Computed values

Compound & Space group & System & Functional & Remark & Result & observed \\
\hline
CoRu2Sb & Fm-3m & +1% biaxial strain in the (111) plane & DFT (PBEsol) & - & lattice constant a 6.125 Å; density 11.07 g/cm³; mean distance to the nearest neighbour 2.617 Å; shortest distance from Ru to its first shell of neighbours 2.613 Å; longest distance from Ru to its first shell of neighbours 2.665 Å; strain normal to the (111) plane -0.812 % & - \\
IrAl$_{8}$ & I4/mmm & -0.75% equibiaxial strain in (110) & DFT (r2SCAN) & - & lattice constant a 8.353 Å; lattice constant c 3.890 Å; density 4.994 g/cm³; mean distance to the nearest neighbour 2.705 Å; shortest distance from Al to its first shell of neighbours 2.685 Å; longest distance from Al to its first shell of neighbours 2.902 Å & - \\
TaW2S2Se4 & P3m1 & at 1 GPa & r2SCAN+D3(BJ) & - & lattice constant a 3.295 Å; lattice constant c 19.34 Å; density 8.481 g/cm³; mean distance to the nearest neighbour 2.502 Å; shortest distance from S to its first shell of neighbours 2.456 Å; longest distance from S to its first shell of neighbours 2.459 Å & - \\
TaNbAs$_{2}$ & Imm2 & -2.4% equibiaxial strain in (001) & DFT (r2SCAN) & - & lattice constant a 3.359 Å; lattice constant b 3.375 Å; lattice constant c 12.05 Å; density 10.30 g/cm³; mean distance to the nearest neighbour 2.591 Å; shortest distance from As to its first shell of neighbours 2.590 Å & - \\
Y4Hf3 & I4/mmm & +1% biaxial strain in the (001) plane & DFT (r2SCAN) & - & lattice constant a 3.317 Å; lattice constant c 35.64 Å; density 7.546 g/cm³; mean distance to the nearest neighbour 3.254 Å; shortest distance from Hf to its first shell of neighbours 3.095 Å; longest distance from Hf to its first shell of neighbours 3.449 Å & - \\
RbBrCl$_{2}$ & R$\bar{3}$m & -2% equibiaxial strain in (0001) & hybrid DFT (HSE06) & - & lattice constant a 6.052 Å; lattice constant c 11.79 Å; density 3.146 g/cm³; mean distance to the nearest neighbour 2.665 Å; shortest distance from Br to its first shell of neighbours 2.382 Å; longest distance from Br to its first shell of neighbours 2.382 Å & - \\
W$_{3}$MoSi$_{2}$ & Fmm2 & - & DFT (r2SCAN) & - & lattice constant a 4.902 Å; lattice constant b 8.406 Å; lattice constant c 8.412 Å; density 13.48 g/cm³; mean distance to the nearest neighbour 2.517 Å; shortest distance from W to its first shell of neighbours 2.549 Å & - \\
SmSI & R$\bar{3}$m & - & rev-vdW-DF2 & - & lattice constant a 4.580 Å; lattice constant c 32.10 Å; density 5.286 g/cm³; mean distance to the nearest neighbour 2.933 Å & a = 4.547, c = 32.63 Å, density = 5.27 g/cm³ (rhombohedral, X-ray density) \\
In$_{7}$AlSb$_{8}$ & Pmm2 & [001] axis strained uniaxially by -1.5% & DFT (r2SCAN) & doubtful: the cell's symmetry or starting geometry may have kept it from a lower structure & lattice constant a 5.743 Å; lattice constant b 5.977 Å; lattice constant c 12.69 Å; mean distance to the nearest neighbour 2.990 Å; shortest distance from In to its first shell of neighbours 2.996 Å; longest distance from In to its first shell of neighbours 3.759 Å & - \\
CaPd4O8 & R-3m & +3% biaxial strain in the (0001) plane & DFT (r2SCAN) & - & lattice constant a 6.375 Å; lattice constant c 16.00 Å; density 5.254 g/cm³; mean distance to the nearest neighbour 2.085 Å; shortest distance from O to its first shell of neighbours 2.041 Å; longest distance from O to its first shell of neighbours 2.185 Å & - \\
zircon scandium orthovanadate & - & - & hybrid DFT (HSE06) & - & lattice constant a 6.787 Å; lattice constant c 6.109 Å; density 3.774 g/cm³; mean distance to the nearest neighbour 1.768 Å; shortest distance from Sc to its first shell of neighbours 2.138 Å; longest distance from Sc to its first shell of neighbours 2.363 Å & a = 6.78, c = 6.135 Å (powder), density = 3600 kg/m³ \\
Rb$_{2}$InGaAs$_{2}$O & Cm & at 3 GPa & hybrid DFT (HSE06) & - & lattice constant a 12.45 Å; lattice constant b 4.099 Å; lattice constant c 7.787 Å; density 5.095 g/cm³; mean distance to the nearest neighbour 2.415 Å; shortest distance from Rb to its first shell of neighbours 3.001 Å & - \\
AuIn$_{2}$ & Pnma & - & DFT (r2SCAN) & - & lattice constant a 7.520 Å; lattice constant b 4.175 Å; lattice constant c 8.617 Å; density 10.47 g/cm³; mean distance to the nearest neighbour 2.823 Å; shortest distance from In to its first shell of neighbours 2.750 Å & AuIn2 (Fm-3m): density = 10.3 g/cm³ \\
Hf3Pt2NiAl3 & P-62m & +1.6% uniaxial strain along [0001] & DFT (r2SCAN) & - & lattice constant a 7.002 Å; lattice constant c 3.560 Å; density 11.70 g/cm³; mean distance to the nearest neighbour 2.623 Å; shortest distance from Hf to its first shell of neighbours 2.785 Å; longest distance from Hf to its first shell of neighbours 3.080 Å & - \\
Ba2Zr2O5 & P4/mmm & - & DFT (r2SCAN) & - & lattice constant a 4.206 Å; lattice constant c 8.301 Å; density 6.073 g/cm³; mean distance to the nearest neighbour 2.290 Å & - \\
Sr2FeCrSe6 & Fm-3m & - & DFT (PBEsol) & - & lattice constant a 9.709 Å; density 5.493 g/cm³; mean distance to the nearest neighbour 2.620 Å; shortest distance from Cr to its first shell of neighbours 2.442 Å; longest distance from Cr to its first shell of neighbours 2.442 Å & - \\
ZrTi$_{2}$MoZn$_{2}$ & Cmmm & [001] axis strained uniaxially by +3% & DFT (r2SCAN) & - & lattice constant a 4.449 Å; lattice constant b 13.21 Å; lattice constant c 3.396 Å; density 6.882 g/cm³; mean distance to the nearest neighbour 2.749 Å; shortest distance from Zr to its first shell of neighbours 2.799 Å & - \\
C$_{6}$F$_{8}$O$_{4}$ & P$\bar{1}$ & at 3 GPa & HSE06+D3 & - & lattice constant a 4.273 Å; lattice constant b 4.906 Å; lattice constant c 9.382 Å; density 2.530 g/cm³; mean distance to the nearest neighbour 1.299 Å & - \\
C4H4I2ZnN2 & Imma & at 6 GPa & rVV10 & - & lattice constant a 7.088 Å; lattice constant b 7.463 Å; lattice constant c 12.33 Å; density 4.067 g/cm³; mean distance to the nearest neighbour 1.465 Å; shortest distance from C to its first shell of neighbours 1.082 Å & - \\
MnCo$_{2}$Zn$_{3}$ & Cmmm & -0.5% equibiaxial strain in (001) & DFT (PBEsol) & - & lattice constant a 3.599 Å; lattice constant b 10.79 Å; lattice constant c 3.693 Å; density 8.543 g/cm³; mean distance to the nearest neighbour 2.534 Å; shortest distance from Co to its first shell of neighbours 2.543 Å & - \\
SrPd2GeP & I4mm & - & DFT (r2SCAN) & - & lattice constant a 4.329 Å; lattice constant c 9.998 Å; density 7.162 g/cm³; mean distance to the nearest neighbour 2.625 Å & - \\
PdSn & Pnma & - & DFT (PBEsol) & - & lattice constant a 6.129 Å; lattice constant b 3.932 Å; lattice constant c 6.300 Å; density 9.850 g/cm³; mean distance to the nearest neighbour 2.659 Å & a = 6.13 Å (oP8, on the paper's own axes) \\
Zr2TiWSi4 & Pm & +1.5% biaxial strain in the (001) plane & DFT (r2SCAN) & - & lattice constant a 5.193 Å; lattice constant b 3.796 Å; lattice constant c 6.572 Å; density 6.752 g/cm³; mean distance to the nearest neighbour 2.550 Å; shortest distance from W to its first shell of neighbours 2.597 Å & - \\
ZrVO4 & P2/c & spins ferromagnetic & DFT (r2SCAN) & - & lattice constant a 4.867 Å; lattice constant b 5.156 Å; lattice constant c 5.024 Å; density 5.474 g/cm³; mean distance to the nearest neighbour 1.897 Å; β of the conventional cell 97.16 ° & - \\